Simulation summary

With DFT-r2SCAN, we obtain for Pb$_3$ZrTi$_2$O$_9$ (Cmmm, No. 65) (P = 8 GPa) an effective mass of electrons of 0.72 m₀. With PET-OMAD-S (machine-learned potential), we obtain for WMoSi4 (P2) (-1.6% biaxial strain in the (001) plane) a V/N of 13.0 Å³ per atom. With PBE+D3(BJ), we obtain for MoSSe (P$\bar{6}$m2, No. 187) ((0001) biaxial strain, ε = +2%) a strain energy of 10.71 meV per atom and a mean in-plane stress σ$_∥$ (positive = tensile) of 4.674 GPa. Calculations on RuCoNi2Si8 (P2/m) (-2% biaxial strain in the (001) plane) with DFT (LDA) yield a cell parameter a of 6.504 Å, a unit-cell edge length b of 3.697 Å, a lattice parameter c of 6.731 Å, a calculated density of 5.462 g cm⁻³, an avg. NN distance r$_{NN}$ of 2.282 Å and a distance from silicon to the closest atom in its first coordination shell of 2.258 Å. With MACE-MPA-0 (machine-learned potential), we obtain for Au$_2$PdNiSi$_4$ (Pm, No. 6) a lowest zone-centre optic mode frequency (negative when imaginary) of 29.57 cm⁻¹. With DFT-PBE, we obtain for Al$_2$GeSiO$_7$ (Cm, No. 8) a formation energy from the elements of -2.50 eV per atom. Calculations on BP (P6$_3$/mmc, No. 194) with DFT (LDA) yield a V/N of 15.3 Å³ per atom. Experiment gives BP (F-43m) a volume of 11.68 Å³/atom (diffraction). With DFT-PBEsol, we obtain for InGaPAs (Pmm2, No. 25) a cell parameter a of 4.051 Å, a unit-cell edge length b of 4.078 Å, a lattice parameter c of 5.801 Å, a calculated density of 5.033 g cm⁻³ and an avg. NN distance r$_{NN}$ of 2.450 Å. With mBJ, we obtain for Al$_4$PAs$_3$ (I$\bar{4}$2m, No. 121) a computed E$_{gap}$ of 2.15 eV. With DFT (LDA), we obtain for Pd$_4$Au$_3$Ag$_2$Cd$_3$ (P$\bar{3}$m1, No. 164) (at the lattice parameters of Pd$_4$Au$_3$Ag$_2$In$_3$) a density of states within about 0.4 eV of the Fermi energy of 0.334 states/eV per atom. Calculations on MnCl2 (Fm-3m) with LDA+U (remark: not the ground state) yield a computed E$_{gap}$ of 2.50 eV. Calculations on TiSiC2 (R3m) with DFT-r2SCAN yield a K$_0$ of 191 GPa. Calculations on KLaHf$_2$O$_6$ (Amm2, No. 38) with revPBE yield an effective mass of electrons of 0.93 m₀. Calculations on SnO2 (Fd-3m) with optB88-vdW yield a computed lowest direct bandgap of 1.293 eV. When SnO2 (P42/mnm) is measured, the band gap is 3.6 eV (bulk). Calculations on InSc$_3$O$_6$ (Pm, No. 6) (P = 8 GPa) with DFT-r2SCAN yield a computed E$_{gap}$ of 3.47 eV. Calculations on Y$_2$Sc$_2$Al$_3$N$_7$ (R$\bar{3}$m, No. 166) with PET-MAD-S 1.6 (machine-learned potential) yield an isotropic shear modulus μ (Hill approximation) of 131.9 GPa, a VRH-averaged elastic modulus E of 323.5 GPa, an elastic constant C$_{11}$ of 375.7 GPa, an elastic constant C$_{12}$ of 131.9 GPa, an elastic constant C$_{13}$ of 74.12 GPa and an elastic constant C$_{33}$ of 460.9 GPa. Calculations on ZnTlAlO$_4$ (R3m, No. 160) with rVV10+U yield a V/N of 12.0 Å³ per atom. Calculations on face-centered cubic Ir with RPBE yield a V/N of 14.7 Å³ per atom. In experiments on Ir (Fm-3m), the volume is 14.15 Å³/atom (diffraction). With DFT-PBEsol, we obtain for TiO2 (Pnma) an energy difference ΔE vs. the rutile-type polymorph of 34.77 meV per atom. Calculations on Zn6GaAl3O12 (Cm) with MACE-MPA-0 (machine-learned potential) yield a lowest zone-centre optic mode frequency (negative when imaginary) of 64.38 cm⁻¹. Calculations on Mg2CdZnO4 (P3m1) (+2% biaxial strain in the (11-20) plane, other dimensions held) with PET-OMat-S (machine-learned potential) yield a lowest zone-centre optic mode frequency (negative when imaginary) of 60.15 cm⁻¹. With DFT-PBEsol, we obtain for Ni4Cd3Si3 (Pm) a cell parameter a of 5.468 Å, a unit-cell edge length b of 3.885 Å, a lattice parameter c of 6.817 Å, a calculated density of 7.525 g cm⁻³, an avg. NN distance r$_{NN}$ of 2.395 Å and a conventional unit cell angle β of 90.22 deg. Calculations on tetragonal PtCoNiSi6 (I4mm, #107) (at 6 GPa) with SevenNet-0 (machine-learned potential) yield a V/N of 13.5 Å³ per atom. Calculations on ScInN2 (P4/mmm) with PET-OMat-S (machine-learned potential) yield an elastic constant C$_{44}$ of 120.7 GPa.